tetragonal Mn2CoInN in P4/mmm; PBEsol+DMFT; largest lasting moment of a d shell in the paramagnet: 2.163 μB; largest instantaneous moment of a d shell: 2.753 μB
cubic Ir7Sn in Fm-3m, in the Pt7Sn lattice; HSE06 hybrid DFT; calculated band gap: 0.00 eV
orthorhombic WTi2Al3 in Amm2, in the WTi2Si3 lattice; r2SCAN meta-GGA; density of states within about 0.2 eV of the Fermi level: 0.731 states/eV per atom
Pd7Pb in Fm-3m; DFT-LDA (remark: without LO-TO splitting); top optical phonon: 222 cm-1
anatase TiO2, applied [001]–[100] shear of +1.12%; DD-RSH-CAM; calculated band gap: 4.60 eV; vs observed: unstrained TiO2 (anatase, I41/amd): band gap = 3.2 eV
orthorhombic Ba3SrNi4O8 in Imm2, -1% [001] uniaxial strain; r2SCAN meta-GGA; volume: 15.2 Å³/atom
trigonal MnN2Se2 in P-3m1; TASK; density of states within about 0.2 eV of the Fermi level: 0.147 states/eV per atom; spin polarisation near the Fermi level: 98.87 %; largest spin moment on one atom: 3.689 μB
scheelite-type CaMoO4 in I41/a; r2SCAN meta-GGA; lattice constant a: 5.236 Å; lattice constant c: 11.39 Å; density: 4.253 g/cm³; mean distance to the nearest neighbour: 1.891 Å; vs observed: a = 5.24, c = 11.46 Å (H0_4), density = 4.26 g/cm³ (powellite)
monoclinic ZrTaSn2S8 in P2/m, in the ZrTaSn2Se8 lattice; r2SCAN+D3(BJ); density of states within about 0.4 eV of the Fermi level: 0.214 states/eV per atom
rhombohedral SnGe3O6 in R3; rev-vdW-DF2; shear modulus (Hill average): 23.21 GPa; Young's modulus (Hill average): 58.76 GPa; elastic constant C11: 178.2 GPa; elastic constant C12: 63.00 GPa; elastic constant C13: 12.41 GPa
B6P3AsSb2 in P3m1; DFT (PBEsol); shear modulus (Hill average): 116.3 GPa; Young's modulus (Hill average): 271.7 GPa; elastic constant C11: 297.5 GPa; elastic constant C12: 59.90 GPa; elastic constant C13: 43.50 GPa; elastic constant C33: 338.7 GPa
cubic Ti6RhPd in Pm-3; r2SCAN meta-GGA; bulk modulus: 152 GPa
monoclinic Ag2Cr2SnS6 in C2; DFT (PBEsol); mean electron mass: 0.80 m_e
orthorhombic IrPtNi4Si6 in Pmm2; r2SCAN meta-GGA; energy of formation: -0.46 eV/atom
Rb2ZnSnTe4 in I-42m; HSE06 hybrid DFT; energy of formation: -0.75 eV/atom
V2AlC MAX phase, (10-10)-plane biaxial strain: +1.5%; SevenNet-l3i5 (machine-learned potential); energy relative to the unstrained cell: 4.136 meV/atom; mean in-plane stress, positive in tension: 3.599 GPa
tetragonal CoAg2Cu2 in I4/mmm, +2% (001) biaxial strain, out-of-plane dimension fixed; DFT-LDA (remark: doubtful); magnetocrystalline anisotropy (positive for an easy axis): 0.046 meV/atom; magnetocrystalline anisotropy per volume (positive for an easy axis): 0.552 MJ/m³
tetragonal BeMg4Se5 in I-4; HSE06 hybrid DFT; energy of formation: -1.30 eV/atom
orthorhombic SiSe2, (001)-plane biaxial strain: -3%; rev-vdW-DF2; energy relative to the unstrained cell: 5.692 meV/atom; mean in-plane stress, positive in tension: -1.095 GPa
orthorhombic C2N2Te3 in Pnma, at p = 1 GPa; GW (G₀W₀@r2SCAN); calculated smallest direct gap: 2.879 eV
orthorhombic Ti5Cu6Al in Immm; HSE06 hybrid DFT; calculated band gap: 0.00 eV
AuNi2InSn4 in P-3m1, -0.5% biaxial strain in the (11-20) plane; DFT (PBEsol); density of states within about 0.2 eV of the Fermi level: 0.407 states/eV per atom; energy relative to the unstrained cell: 0.430 meV/atom; mean in-plane stress, positive in tension: -0.721 GPa
rhombohedral CoFe in R-3m; RPA@PBEsol (remark: doubtful: it includes the strain energy of another functional's geometry); energy of formation: 0.08 eV/atom
tetragonal Ac2HfN2Te2 in I4/mmm; SevenNet-0 (machine-learned potential); elastic constant C44: 19.77 GPa; Poisson's ratio (Hill average): 0.326; longitudinal speed of sound in a polycrystal: 3.834 km/s; transverse speed of sound in a polycrystal: 1.948 km/s; elastic Debye temperature: 227.4 K
trigonal InSe2 in P-3m1; r2SCAN meta-GGA; density of states within about 0.2 eV of the Fermi level: 0.655 states/eV per atom; mean Fermi velocity: 5.599 10⁵ m/s
rhombohedral Ga4AlInN6 in R3; DFT (PBEsol) (remark: without LO-TO splitting); top optical phonon: 702 cm-1
Ti2Co4AlIr in P4/mmm; DFT-LDA; calculated band gap: 0.00 eV
orthorhombic CaCu3O4 in Cmmm, -0.5% [010] uniaxial strain; r2SCAN meta-GGA; lattice constant a: 5.432 Å; lattice constant b: 10.78 Å; lattice constant c: 3.274 Å; density: 5.109 g/cm³; mean distance to the nearest neighbour: 1.987 Å; shortest distance from O to its first shell of neighbours: 1.914 Å
tetragonal TaTi5Pt2 in P-4m2; PET-OMat-S (machine-learned potential); volume: 16.3 Å³/atom
orthorhombic CBr2Se4 in Pna2_1; r2SCAN+rVV10; calculated band gap: 1.77 eV
MoFe3B4 in P-1; r2SCAN meta-GGA; density of states within about 0.4 eV of the Fermi level: 0.441 states/eV per atom; spin polarisation near the Fermi level: -37.70 %; largest spin moment on one atom: 2.520 μB; energy relative to the Pm order: 31.59 meV/atom
monoclinic ZrTiSe4 in P2/m; r2SCAN+D3(BJ); volume: 23.7 Å³/atom; vs observed: volume = 23.13 Å³/atom (diffraction)